Simulation summary

Task: estimate the r²SCAN result for Te (P3121).
Answer: compression modulus 16 GPa
When it is measured, the bulk modulus is 23 GPa (298 K, isothermal).

Task: estimate the PBEsol result for trigonal AuNiPdSn (No. 156) (-2% isotropic strain within the (11-20) plane).
Answer: lattice parameter a 3.963 Å, lattice constant c 5.029 Å, ρ_calc 11.39 g/cm3, average nearest-neighbor distance 2.493 Å, min. Au–1NN distance 2.486 Å and longest Au–neighbour distance in the first coordination sphere 2.834 Å

Task: estimate the rSCAN result for Ta2W2C3N (Fmm2) (-4.5% biaxial strain in the (001) plane).
Answer: density of states N(E) averaged over approximately E_F ± 0.2 eV 0.327 states/eV per atom

Q: What does HSE06 give for tetragonal BaSrF4 (No. 123)?
A: The calculated VBM–CBM gap is 8.41 eV.

Q: What does PBEsol give for calcite-type InBO3 (-4.5% biaxial strain parallel to (10-10), zero out-of-plane strain)?
A: The hole eff. mass (directional harmonic avg.) is 1.326 m₀, the total energy per atom referenced to zero strain is 56.67 meV atom⁻¹ and the average in-plane stress (tensile positive) is -20.64 GPa.

Task: estimate the PBE+D3 result for rutile GeO2.
Answer: calculated direct band gap 0.706 eV
When it is measured, the band gap is 4.68 eV (rutile).

Task: estimate the PBEsol result for trigonal In2NP (No. 156) ([1-100] axis strained uniaxially by -0.8%).
Answer: lattice parameter a 3.799 Å, lattice constant c 6.387 Å, ρ_calc 5.679 g/cm3, average nearest-neighbor distance 2.263 Å, min. P–1NN distance 2.456 Å and longest P–neighbour distance in the first coordination sphere 2.550 Å

Q: What does optB88-vdW give for orthorhombic Ca3La3Sn2 (No. 47) (-1.5% isotropic strain within the (001) plane)?
A: The density of states N(E) averaged over approximately E_F ± 0.2 eV is 0.969 states/eV per atom, the total energy per atom referenced to zero strain is 3.656 meV atom⁻¹ and the average in-plane stress (tensile positive) is -1.186 GPa.

Task: estimate the GFN1-xTB (tight binding) result for monoclinic W2MoS5Se (No. 8).
Answer: hole eff. mass (directional harmonic avg.) 1.072 m₀

Task: estimate the HSE06 result for tetragonal CrHfCN (No. 123).
Answer: highest spin moment of any atom 2.462 μ_B

Task: estimate the PBE result for Na6CdCl8 (Fm-3m).
Answer: enthalpy of formation -1.71 eV per atom

Q: What does LDA give for tetragonal Sr2AlNbO6 (No. 123)?
A: The hole eff. mass (directional harmonic avg.) is 1.284 m₀.

Task: estimate the WC result for trigonal MnFe2 (No. 164).
Answer: calculated VBM–CBM gap 0.00 eV

Q: What does PBE give for rhombohedral CoNiO2 (No. 166)?
A: The density of states N(E) averaged over approximately E_F ± 0.2 eV is 0.582 states/eV per atom, the avg. Fermi velocity v_F is 1.476 10⁵ m/s, the spin polarisation near the Fermi level is -99.93 % and the highest spin moment of any atom is 2.339 μ_B.

Task: estimate the MACE-MPA-0 (machine-learned potential) result for CaAu2Se4 (I41/a).
Answer: volume per atom 25.4 Å3/atom

Q: What does PBEsol give for Li4ZrO4 (Cmcm)?
A: The hole eff. mass (directional harmonic avg.) is 2.148 m₀.

Q: What does PBE give for tetragonal Cd4SnSiO8 (No. 82) ([001] axis strained uniaxially by +1.5%)?
A: The volume per atom is 15.2 Å3/atom.

Q: What does PBEsol give for orthorhombic Na2GeO3 (No. 36) (-3% isotropic strain within the (001) plane)?
A: The total energy per atom referenced to zero strain is 10.13 meV atom⁻¹ and the average in-plane stress (tensile positive) is -3.845 GPa.

Q: What does PBEsol give for rhombohedral Ag2Cu3 (No. 166) (+3.38% shear deformation between [1-100] and [0001])?
A: The calculated VBM–CBM gap is 0.00 eV.

Task: estimate the PET-OMat-S (machine-learned potential) result for hexagonal Au2AgSb (No. 187).
Answer: enthalpy of formation 0.02 eV per atom

Task: estimate the r²SCAN0 result for rhombohedral La4HfTi3O14 (No. 166).
Answer: calculated direct band gap 5.492 eV

Task: estimate the PBEsol result for MnSO4 (Cmcm) (spins ferromagnetic).
Answer: highest spin moment of any atom 4.093 μ_B
In the lab, MnSO4 (Cmcm) shows an ordered moment of 4.8 μB (for Mn, 4.2 K, neutron powder diffraction).

Q: What does HSE06 give for monoclinic In8PAs7 (No. 6)?
A: The calculated VBM–CBM gap is 0.27 eV.

Q: What does GFN1-xTB (tight binding) give for GaAl3As3P (R3m)?
A: The volume per atom is 22.1 Å3/atom.